Relaxed structures from a DFT study of Sb on Si's site in ZrSiO4 (I41/amd)

They can include metastable forms and reference structures, such as a clean host or a free molecule. Learned potentials proposed many of the starting structures, and made any amorphous part.

A periodic cell (O168SbSi41Zr42, charge -3), relaxed in r2SCAN with forces of up to 0.15 eV/Å left:
252
Lattice="-13.2452 0 5.988 -6.6226 -13.2452 0 3.3113 3.3113 14.9701" pbc="T T T"
O -4.538 -8.262 0.329
Si -3.313 -4.971 0.753
O -6.499 -12.894 1.013
O -6.628 -10.371 1.06
O -10.079 -12.844 1.752
O -3.331 -6.191 1.823
O -3.31 -3.75 1.826
Si -6.621 -4.99 2.229
Zr -3.315 -1.632 2.244
Sb -7.274 -11.738 2.433
O -7.869 -8.098 2.583
O -5.478 -8.422 2.674
O -5.403 -1.687 2.665
O -1.198 -1.609 2.662
O -7.851 -4.979 3.289
O -5.412 -5.008 3.318
O -11.976 -11.604 3.354
Zr -9.723 -11.502 3.668
Zr -9.932 -4.971 3.731
Zr -3.316 -4.964 3.739
Si -6.618 -1.694 3.744
O -7.634 -10.138 3.793
Si -6.739 -8.589 3.778
O -10.1 -9.452 4.14
O -9.919 -2.879 4.147
O -3.289 -0.415 4.135
O -3.326 -7.053 4.164
O -9.947 -7.029 4.188
O -3.306 -2.867 4.168
O -13.246 -9.492 4.814
O -6.775 -7.173 4.779
O -13.255 -7.056 4.815
O -6.621 -2.923 4.801
O -6.621 -0.47 4.812
O 0.089 -0.479 4.867
O -5.997 -9.378 5.096
Zr -13.193 -11.6 5.231
Zr -6.588 -11.47 5.201
Si -9.959 -8.272 5.238
Zr -6.638 -5.082 5.202
Zr -13.244 -4.979 5.245
Si -9.917 -1.665 5.225
Si -3.298 -1.621 5.217
O -17.728 -11.572 5.627
O -15.313 -11.59 5.66
O -8.73 -11.585 5.669
O -11.155 -4.955 5.666
O -8.715 -4.959 5.652
O -4.534 -4.991 5.665
O -2.094 -4.964 5.659
O -11.215 -11.578 5.764
O -15.345 -8.271 6.316
O -11.163 -8.25 6.333
O -8.721 -8.348 6.294
O -11.135 -1.696 6.29
O -8.703 -1.666 6.3
O -4.52 -1.631 6.293
O -2.087 -1.642 6.302
O -4.414 -8.079 6.435
Si -16.54 -11.584 6.734
Si -9.94 -11.586 6.735
Zr -13.264 -8.297 6.746
Zr -6.555 -8.281 6.736
Si -9.928 -4.965 6.73
Si -3.311 -4.958 6.735
Zr -13.225 -1.656 6.691
Zr -6.613 -1.673 6.716
O -6.62 -6.181 7.14
O -13.274 -10.371 7.174
O -13.246 -6.199 7.162
O -13.253 -3.765 7.156
O -6.622 -3.749 7.151
O -6.648 0.417 7.168
O -0.01 0.426 7.197
O -6.689 -10.336 7.25
O -16.533 -10.363 7.803
O -9.925 -10.378 7.835
O -9.92 -6.188 7.797
O -3.25 -6.145 7.844
O -9.922 -3.751 7.808
O -3.32 -3.726 7.791
O -9.932 0.427 7.786
O -3.292 0.44 7.822
Si -13.27 -11.602 8.233
Zr -9.921 -8.293 8.221
Si -13.247 -4.978 8.23
Si -6.618 -4.964 8.216
Zr -9.932 -1.644 8.223
Zr -3.303 -1.637 8.219
Si -0.019 1.651 8.245
Zr -16.635 -8.302 8.261
Zr -3.28 -8.253 8.251
O -12.009 -1.682 8.648
O -7.839 -1.668 8.65
O -5.394 -1.657 8.646
O -14.485 -8.273 8.665
O -12.03 -8.28 8.66
O -5.383 -8.262 8.69
O -7.853 -8.248 8.683
O -1.222 -1.664 8.664
O -14.474 -11.596 9.318
O -12.032 -11.598 9.294
O -18.62 -11.52 9.34
O -14.467 -4.982 9.302
O -12.023 -4.975 9.297
O -7.834 -4.975 9.296
O -5.396 -4.974 9.287
O -1.222 1.627 9.345
O 1.217 1.654 9.31
Zr -16.658 -11.586 9.739
Zr -9.94 -11.587 9.732
Si -13.256 -8.276 9.724
Si -6.623 -8.275 9.733
Zr -9.93 -4.971 9.719
Zr -3.3 -4.955 9.723
Si -6.616 -1.656 9.714
Si 0.002 -1.656 9.726
Si -13.22 -1.646 9.733
O -3.307 -2.869 10.146
O -9.925 -0.452 10.141
O -16.543 -9.483 10.199
O -9.935 -9.498 10.16
O -9.94 -7.055 10.151
O -3.283 -7.052 10.164
O -9.927 -2.887 10.156
O -3.316 -0.433 10.156
O -13.228 -9.492 10.801
O -6.622 -9.499 10.802
O -13.236 -7.054 10.799
O -6.612 -7.056 10.808
O -13.253 -2.899 10.774
O -6.615 -2.878 10.782
O -6.611 -0.442 10.793
O 0.005 -0.442 10.804
Zr -13.261 -11.583 11.204
Si -9.926 -8.274 11.222
Si -3.289 -8.276 11.237
Zr -13.244 -4.961 11.225
Zr -6.617 -4.97 11.213
Si -9.925 -1.66 11.22
Si -3.308 -1.654 11.222
Zr -0.001 1.655 11.224
Si -16.541 -8.25 11.255
O -11.151 -4.971 11.646
O -8.714 -4.967 11.643
O -4.527 -4.953 11.629
O -2.088 -4.944 11.633
O 2.096 1.631 11.628
O -4.534 1.656 11.648
O -17.737 -11.66 11.691
O -15.3 -11.586 11.684
O -2.093 1.649 11.665
O -15.283 -8.273 12.292
O -11.139 -8.271 12.3
O -8.704 -8.275 12.287
O -4.519 -8.276 12.288
O -11.127 -1.674 12.312
O -8.7 -1.651 12.286
O -4.528 -1.658 12.29
O -2.086 -1.652 12.29
Zr -13.223 -8.274 12.722
Zr -6.603 -8.278 12.726
Si -9.932 -4.968 12.718
Si -3.309 -4.955 12.709
Zr 0.003 -1.657 12.722
Zr -13.233 -1.617 12.704
Zr -6.615 -1.649 12.708
Si -9.902 1.653 12.739
Si -3.32 1.652 12.725
O -13.219 -10.36 13.15
O -6.621 -10.381 13.139
O -6.639 -6.173 13.132
O -13.238 -3.738 13.138
O -6.626 -3.737 13.115
O -6.608 0.438 13.148
O 0.018 0.429 13.141
O -13.235 -6.178 13.151
O -3.302 -6.187 13.744
O -16.549 -10.359 13.8
O -9.937 -10.371 13.795
O -9.93 -6.187 13.791
O -9.938 -3.745 13.784
O -3.312 -3.732 13.768
O -9.896 0.439 13.823
O -3.325 0.431 13.795
Zr -9.902 -8.279 14.224
Zr -3.27 -8.272 14.237
Si -13.234 -4.951 14.215
Si -6.64 -4.949 14.198
Zr -9.933 -1.657 14.217
Zr -3.305 -1.67 14.225
Si 0.003 1.648 14.215
Si -6.61 1.662 14.213
O -7.829 -8.274 14.604
O -5.411 -8.29 14.621
O -12.02 -1.653 14.649
O -5.404 -1.657 14.639
O -7.842 -1.647 14.63
O -1.209 -1.639 14.636
O -14.433 -8.27 14.651
O -11.996 -8.27 14.651
O -12.016 -4.96 15.289
O -14.45 -4.946 15.292
O -7.867 -4.899 15.254
O -5.422 -4.949 15.252
O -1.227 1.616 15.271
O -7.83 1.672 15.284
O -5.393 1.66 15.29
O 1.218 1.652 15.288
Si -13.213 -8.271 15.722
Si -6.621 -8.26 15.717
Zr -9.925 -4.97 15.722
Zr -3.335 -5.015 15.735
Si -6.627 -1.642 15.705
Zr -9.935 1.66 15.71
Zr -3.301 1.653 15.721
O -9.894 -9.499 16.146
O -9.894 -7.063 16.15
O -9.945 -2.87 16.131
O -3.269 -2.859 16.098
O -9.93 -0.438 16.145
O -3.309 -0.435 16.149
O -16.534 -9.497 16.152
O -6.788 -6.972 16.696
O -13.217 -9.494 16.787
O -13.22 -7.049 16.789
O -13.236 -2.875 16.789
O -6.657 -2.849 16.783
O -6.621 -0.42 16.77
Si -9.863 -8.284 17.235
Zr -13.242 -4.963 17.216
Zr -6.615 -4.939 17.196
Si -9.935 -1.659 17.212
Zr -6.613 1.663 17.204
O -11.164 -4.97 17.645
O -8.741 -4.912 17.616
O -8.704 1.625 17.614
O -4.525 1.647 17.635
O -15.3 -8.277 18.274
O -11.119 -8.281 18.274
O -11.154 -1.666 18.285
O -8.716 -1.659 18.284
Zr -13.209 -8.272 18.722
Si -9.936 -4.964 18.711
Si -9.926 1.633 18.682
O -13.245 -6.173 19.135
O -13.251 -3.742 19.14
O -6.61 2.869 19.127
O -9.92 2.861 19.718
O -9.933 0.415 19.758
Si -13.253 -4.96 20.22
O -12.024 -1.664 20.64

A periodic cell (O168SbSi41Zr42, charge -2, atomic moments summing to 0.6 μB), relaxed in r2SCAN with forces of up to 0.16 eV/Å left:
252
Lattice="-13.2452 0 5.988 -6.6226 -13.2452 0 3.3113 3.3113 14.9701" pbc="T T T"
O -4.535 -8.312 0.308
Si -3.316 -4.963 0.746
O -6.65 -12.758 1.078
O -9.941 -12.819 1.818
O -3.313 -6.185 1.813
O -3.319 -3.746 1.819
Si -6.631 -4.956 2.238
Zr -3.305 -1.646 2.249
Sb -6.126 -11.157 2.286
O -5.403 -8.21 2.634
O -7.853 -8.264 2.658
O -5.404 -1.655 2.671
O -1.23 -1.658 2.67
O -12.016 -11.587 3.321
O -7.847 -4.961 3.315
O -5.408 -4.969 3.307
O -7.816 -11.682 3.426
Si -6.62 -8.309 3.719
Zr -9.939 -4.97 3.746
Zr -3.314 -4.976 3.73
Si -6.621 -1.659 3.747
Zr -9.819 -11.597 3.753
O -9.918 -9.491 4.16
O -9.941 -7.053 4.173
O -3.308 -7.065 4.173
O -9.944 -2.874 4.172
O -3.314 -2.893 4.174
O -3.319 -0.459 4.18
O -13.254 -9.486 4.819
O -6.626 -7.07 4.793
O -13.238 -7.045 4.815
O -6.623 -2.885 4.809
O -6.628 -0.442 4.82
O -6.602 -9.484 4.856
O -0.188 -0.556 4.938
Zr -13.238 -11.588 5.23
Si -9.936 -8.28 5.236
Zr -6.628 -4.987 5.23
Si -9.942 -1.654 5.247
Si -3.323 -1.674 5.248
Zr -6.603 -11.673 5.269
Zr -13.246 -4.939 5.26
O -17.764 -11.536 5.64
O -15.344 -11.605 5.667
O -11.168 -11.584 5.684
O -8.722 -11.602 5.721
O -11.152 -4.962 5.666
O -8.716 -4.966 5.664
O -4.535 -4.977 5.653
O -2.092 -4.974 5.661
O -15.336 -8.253 6.298
O -11.157 -8.286 6.31
O -8.726 -8.276 6.319
O -4.52 -8.273 6.335
O -8.716 -1.666 6.308
O -4.549 -1.664 6.314
O -11.153 -1.643 6.325
O -2.13 -1.714 6.354
Zr -13.252 -8.272 6.734
Zr -6.624 -8.302 6.725
Si -9.935 -4.962 6.738
Si -3.316 -4.972 6.723
Zr -6.636 -1.66 6.733
Zr -13.248 -1.533 6.746
Si -16.569 -11.576 6.758
Si -9.955 -11.591 6.753
O -6.632 -6.197 7.147
O -13.249 -10.367 7.17
O -6.639 -10.366 7.201
O -13.247 -6.179 7.16
O -6.625 -3.757 7.151
O -13.247 -3.732 7.166
O -6.621 0.432 7.164
O 0.02 0.41 7.207
O -9.944 -10.371 7.831
O -16.418 -10.347 7.818
O -9.937 -6.186 7.805
O -3.306 -6.188 7.796
O -3.33 -3.756 7.802
O -9.935 -3.747 7.814
O -9.911 0.429 7.816
O -3.328 0.433 7.827
Si -13.244 -11.594 8.236
Zr -16.557 -8.286 8.229
Zr -9.935 -8.279 8.23
Zr -3.313 -8.272 8.244
Si -13.249 -4.952 8.227
Si -6.633 -4.978 8.217
Zr -3.323 -1.654 8.235
Zr -9.94 -1.641 8.247
Si 0.009 1.653 8.248
O -7.834 -1.681 8.642
O -14.463 -8.269 8.659
O -12.024 -8.28 8.659
O -7.852 -8.275 8.662
O -5.399 -8.28 8.67
O -5.405 -1.653 8.66
O -1.225 -1.668 8.671
O -12.025 -1.629 8.709
O -14.433 -11.618 9.337
O -12.014 -11.591 9.303
O -14.469 -4.978 9.303
O -12.029 -4.985 9.304
O -7.848 -4.975 9.298
O -5.412 -4.978 9.286
O -1.214 1.641 9.321
O 1.234 1.664 9.317
Zr -9.931 -11.587 9.733
Si -13.246 -8.284 9.728
Si -6.629 -8.278 9.727
Zr -9.944 -4.974 9.724
Zr -3.314 -4.95 9.695
Si -6.628 -1.659 9.726
Si 0.003 -1.658 9.73
O -18.506 -12.264 9.757
Zr -16.549 -11.644 9.823
Si -13.273 -1.664 9.75
O -3.306 -7.038 10.148
O -3.323 -2.856 10.139
O -16.597 -9.508 10.158
O -9.935 -9.499 10.163
O -9.942 -7.062 10.154
O -9.945 -2.907 10.175
O -9.752 -0.489 10.187
O -3.313 -0.424 10.16
O -13.241 -9.505 10.801
O -6.636 -9.501 10.796
O -13.246 -7.072 10.805
O -6.635 -7.055 10.795
O -13.237 -2.926 10.784
O -6.631 -2.88 10.792
O -6.62 -0.448 10.81
O 0.004 -0.438 10.801
Si -16.565 -8.29 11.229
Si -9.945 -8.277 11.229
Si -3.31 -8.257 11.224
Zr -13.246 -4.983 11.22
Zr -6.629 -4.97 11.212
Si -9.906 -1.691 11.248
Si -3.314 -1.646 11.223
Zr -6.609 1.648 11.221
Zr -0.002 1.651 11.228
O -4.534 -4.907 11.601
O -2.082 -4.87 11.575
O -15.301 -11.596 11.695
O -11.158 -4.984 11.651
O -8.72 -4.979 11.652
O 2.088 1.643 11.65
O -4.528 1.661 11.657
O -2.095 1.655 11.653
O -17.743 -11.464 11.802
O -15.335 -8.298 12.294
O -11.165 -8.281 12.298
O -8.729 -8.272 12.302
O -4.552 -8.255 12.265
O -8.707 -1.706 12.343
O -11.15 -1.637 12.292
O -4.534 -1.646 12.294
O -2.091 -1.643 12.29
Si -3.294 -4.901 12.647
Zr -13.25 -8.288 12.725
Zr -6.645 -8.288 12.716
Si -9.94 -4.971 12.724
Zr -13.265 -1.684 12.737
Zr -6.622 -1.656 12.727
Zr 0 -1.659 12.724
Si -3.309 1.665 12.728
Si -16.502 -11.563 12.791
O -6.663 -10.393 13.121
O -13.238 -6.205 13.148
O -6.613 -6.179 13.148
O -13.235 -3.767 13.141
O -6.665 -3.74 13.113
O -0.004 0.426 13.149
O -13.236 -10.373 13.158
O -6.613 0.432 13.157
O -3.231 -6.145 13.635
O -3.315 -3.702 13.746
O -9.935 -10.361 13.797
O -9.946 -6.189 13.797
O -9.949 -3.752 13.797
O -9.89 0.439 13.835
O -3.313 0.446 13.797
O -16.458 -10.358 13.871
Zr -9.944 -8.272 14.229
Zr -3.374 -8.241 14.19
Si -13.238 -4.982 14.212
Si -6.655 -4.943 14.201
Zr -9.935 -1.657 14.233
Zr -3.315 -1.631 14.224
Si -6.611 1.652 14.229
Si -0.008 1.652 14.217
O -5.495 -8.404 14.547
O -14.466 -8.272 14.649
O -12.032 -8.282 14.649
O -5.411 -1.649 14.642
O -1.225 -1.647 14.643
O -7.88 -8.268 14.663
O -12.018 -1.668 14.655
O -7.843 -1.656 14.659
O -14.464 -4.972 15.267
O -12.024 -4.974 15.291
O -7.869 -4.975 15.277
O -5.446 -4.822 15.259
O -7.822 1.647 15.311
O -5.39 1.658 15.296
O -1.229 1.657 15.287
O 1.207 1.66 15.286
Zr -3.352 -4.943 15.61
Si -13.248 -8.278 15.724
Si -6.625 -8.296 15.708
O -3.828 -6.911 15.744
Zr -9.935 -4.97 15.727
Si -6.622 -1.654 15.726
Zr -9.919 1.659 15.745
Zr -3.307 1.67 15.729
O -9.942 -9.491 16.147
O -9.949 -7.055 16.148
O -9.932 -2.875 16.149
O -3.335 -2.836 16.113
O -3.316 -0.412 16.148
O -16.564 -9.487 16.155
O -9.937 -0.442 16.155
O -13.245 -9.501 16.79
O -13.248 -7.05 16.782
O -6.586 -7.053 16.751
O -13.234 -2.875 16.79
O -6.64 -2.865 16.805
O -6.614 -0.43 16.794
Si -9.921 -8.273 17.229
Zr -13.237 -4.964 17.201
Zr -6.608 -4.974 17.206
Si -9.935 -1.659 17.227
Zr -6.616 1.659 17.224
O -8.71 -4.966 17.64
O -11.148 -4.949 17.641
O -8.715 1.646 17.636
O -4.53 1.66 17.646
O -15.328 -8.275 18.262
O -11.153 -8.275 18.29
O -11.159 -1.656 18.292
O -8.715 -1.648 18.295
Zr -13.25 -8.273 18.729
Si -9.927 -4.955 18.716
Si -9.936 1.65 18.712
O -13.23 -6.168 19.109
O -13.263 -3.741 19.134
O -6.632 2.87 19.136
O -9.946 2.884 19.745
O -9.933 0.438 19.783
Si -13.246 -4.966 20.2
O -12.033 -1.654 20.63

A periodic cell (O168SbSi41Zr42, atomic moments summing to 0.8 μB), relaxed in r2SCAN:
252
Lattice="-13.2452 0 5.988 -6.6226 -13.2452 0 3.3113 3.3113 14.9701" pbc="T T T"
O -4.53 -8.279 0.313
Si -3.303 -4.965 0.746
O -6.613 -10.384 1.038
O -3.308 -6.184 1.82
O -3.293 -3.74 1.815
O -9.876 -12.788 1.863
Sb -6.891 -11.852 2.243
Si -6.616 -4.971 2.242
Zr -3.298 -1.648 2.246
O -1.194 -1.603 2.627
O -7.841 -8.318 2.694
O -5.409 -8.292 2.665
O -5.387 -1.645 2.673
O -12.051 -11.584 3.325
O -7.836 -4.962 3.314
O -5.394 -4.957 3.312
O -5.425 -11.571 3.449
O -7.987 -11.158 3.671
Zr -9.925 -4.969 3.735
Zr -3.308 -4.962 3.74
Si -6.612 -1.649 3.741
Zr -10.012 -11.567 3.841
Si -6.612 -8.276 3.759
O -9.896 -2.88 4.139
O -10.035 -9.476 4.196
O -3.317 -7.054 4.165
O -9.924 -7.049 4.176
O -3.287 -2.861 4.162
O -3.297 -0.424 4.184
O -13.247 -9.508 4.816
O -13.243 -7.076 4.812
O -6.626 -7.03 4.805
O -6.613 -2.869 4.811
O -6.617 -0.43 4.813
O -0.04 -0.399 4.792
O -6.542 -9.436 4.9
Zr -13.276 -11.593 5.25
Zr -13.237 -5.007 5.231
Zr -6.62 -4.955 5.235
Si -9.91 -1.669 5.22
Si -3.304 -1.651 5.248
Zr -6.641 -11.53 5.349
Si -9.951 -8.259 5.258
O -17.728 -11.505 5.577
O -15.329 -11.596 5.675
O -11.194 -11.59 5.707
O -11.149 -4.968 5.661
O -8.709 -4.957 5.663
O -4.526 -4.954 5.658
O -2.087 -4.957 5.658
O -8.751 -11.629 5.799
O -15.339 -8.285 6.312
O -8.72 -8.287 6.319
O -4.518 -8.253 6.33
O -11.162 -8.249 6.338
O -11.127 -1.757 6.282
O -4.53 -1.655 6.312
O -8.699 -1.644 6.301
O -2.092 -1.648 6.327
Zr -13.217 -1.735 6.641
Si -16.574 -11.578 6.722
Zr -13.25 -8.291 6.745
Zr -6.619 -8.248 6.75
Si -9.929 -4.965 6.735
Si -3.307 -4.96 6.73
Zr -6.618 -1.653 6.739
O -19.441 -12.952 6.81
Si -9.992 -11.597 6.807
O -13.258 -10.374 7.175
O -6.635 -10.354 7.209
O -13.246 -6.209 7.164
O -6.622 -6.172 7.159
O -13.234 -3.781 7.15
O -6.622 -3.738 7.161
O -6.632 0.433 7.174
O -0.004 0.438 7.189
O -16.584 -10.373 7.812
O -9.929 -6.183 7.81
O -3.302 -6.179 7.8
O -9.923 -3.75 7.813
O -3.311 -3.743 7.806
O -9.986 0.437 7.784
O -9.991 -10.365 7.858
O -3.386 0.429 7.87
Si -13.265 -11.594 8.247
Zr -16.565 -8.281 8.232
Zr -3.308 -8.275 8.223
Si -13.239 -4.989 8.233
Si -6.62 -4.955 8.234
Zr -9.935 -1.656 8.22
Zr -3.315 -1.657 8.248
Zr -9.94 -8.272 8.251
Si -0.016 1.655 8.263
O -14.473 -8.283 8.664
O -12.032 -8.279 8.67
O -7.846 -8.266 8.666
O -5.404 -8.265 8.663
O -12.014 -1.653 8.651
O -7.847 -1.655 8.658
O -5.408 -1.662 8.663
O -1.22 -1.654 8.659
O -14.489 -11.595 9.309
O -12.051 -11.588 9.329
O -14.46 -4.969 9.302
O -12.021 -4.973 9.306
O -7.837 -4.965 9.307
O -5.4 -4.964 9.301
O -1.239 1.649 9.324
O 1.213 1.655 9.311
Zr -16.585 -11.588 9.744
Si -13.253 -8.279 9.737
Si -6.624 -8.275 9.735
Zr -9.926 -4.961 9.729
Zr -3.306 -4.963 9.717
Si -6.63 -1.657 9.732
Si 0.002 -1.657 9.728
Si -13.237 -1.636 9.718
Zr -3.334 1.657 9.764
O -3.31 -7.057 10.13
O -9.934 -0.433 10.147
O -16.564 -9.495 10.163
O -9.929 -9.493 10.175
O -9.931 -7.053 10.162
O -9.934 -2.873 10.153
O -3.309 -2.873 10.153
O -3.311 -0.438 10.176
O -13.25 -9.496 10.811
O -6.624 -9.499 10.803
O -13.248 -7.055 10.804
O -6.625 -7.058 10.81
O -13.254 -2.856 10.79
O -6.629 -2.878 10.804
O -6.627 -0.44 10.806
O -0.003 -0.44 10.804
Si -16.557 -8.271 11.229
Si -9.927 -8.27 11.237
Si -3.318 -8.282 11.188
Zr -13.24 -4.961 11.222
Zr -6.617 -4.969 11.227
Si -9.936 -1.651 11.221
Si -3.309 -1.662 11.237
Zr -6.634 1.653 11.231
Zr -0.006 1.651 11.227
O -11.15 -4.964 11.649
O -4.525 -4.953 11.634
O -2.085 -4.951 11.631
O -17.778 -11.585 11.694
O -15.336 -11.594 11.653
O -8.708 -4.971 11.652
O -4.535 1.656 11.667
O -2.095 1.655 11.665
O -15.332 -8.275 12.296
O -11.147 -8.27 12.307
O -8.706 -8.271 12.311
O -4.533 -8.27 12.264
O -8.719 -1.657 12.298
O -4.53 -1.665 12.305
O -2.088 -1.666 12.306
O -11.161 -1.643 12.289
Zr -13.241 -8.276 12.723
Zr -6.615 -8.283 12.728
Si -9.93 -4.97 12.72
Si -3.304 -4.952 12.704
Zr -6.623 -1.662 12.723
Zr 0.004 -1.658 12.722
Zr -13.25 -1.647 12.721
Si -9.922 1.655 12.735
Si -3.312 1.655 12.736
O -13.238 -10.371 13.149
O -6.613 -10.373 13.137
O -13.238 -6.18 13.141
O -6.617 -3.757 13.146
O -13.24 -3.739 13.138
O -6.618 0.431 13.148
O -6.607 -6.197 13.159
O 0.002 0.433 13.152
O -3.301 -6.184 13.749
O -16.541 -10.371 13.801
O -9.928 -10.369 13.805
O -9.926 -6.188 13.795
O -9.932 -3.749 13.79
O -3.307 -3.746 13.793
O -9.919 0.432 13.804
O -3.305 0.434 13.805
Zr -3.26 -8.292 14.109
Zr -9.927 -8.277 14.225
Si -13.238 -4.96 14.213
Si -6.615 -4.971 14.225
Zr -9.933 -1.665 14.216
Zr -3.307 -1.662 14.226
Si -6.612 1.653 14.217
Si 0.009 1.659 14.216
O -14.46 -8.276 14.637
O -12.019 -8.279 14.642
O -12.026 -1.658 14.641
O -7.839 -1.674 14.64
O -5.399 -1.665 14.643
O -1.213 -1.651 14.648
O -7.823 -8.291 14.659
O -5.367 -8.319 14.665
O -14.459 -4.96 15.281
O -12.019 -4.962 15.285
O -7.838 -4.97 15.293
O -5.398 -4.967 15.299
O -7.831 1.652 15.286
O -5.392 1.651 15.291
O -1.202 1.676 15.299
O 1.236 1.666 15.277
Si -13.242 -8.28 15.709
Si -6.603 -8.275 15.73
Zr -9.928 -4.97 15.713
Zr -3.311 -4.986 15.702
Si -6.619 -1.668 15.713
Zr -9.929 1.638 15.7
Zr -3.301 1.654 15.721
O -16.564 -9.512 16.127
O -9.93 -9.498 16.144
O -9.935 -7.061 16.14
O -9.932 -2.889 16.134
O -3.31 -2.882 16.145
O -9.928 -0.459 16.129
O -3.302 -0.437 16.143
O -13.241 -9.502 16.778
O -13.24 -7.058 16.777
O -6.617 -7.05 16.796
O -13.24 -2.877 16.787
O -6.614 -2.884 16.791
O -6.619 -0.445 16.779
Si -9.945 -8.278 17.212
Zr -13.239 -4.965 17.204
Zr -6.622 -4.974 17.227
Si -9.929 -1.672 17.208
Zr -6.612 1.649 17.2
O -11.149 -4.975 17.634
O -8.716 -4.968 17.633
O -11.16 1.581 17.59
O -8.707 1.6 17.598
O -4.516 1.662 17.634
O -15.33 -8.279 18.233
O -11.165 -8.28 18.282
O -11.149 -1.676 18.28
O -8.708 -1.677 18.279
Si -9.939 1.598 18.649
Zr -13.234 -8.271 18.694
Si -9.932 -4.982 18.708
O -13.224 -6.174 19.113
O -13.241 -3.743 19.135
O -6.632 2.873 19.129
O -9.929 0.393 19.746
O -9.97 2.841 19.653
Si -13.242 -4.967 20.201
O -12.017 -1.66 20.631
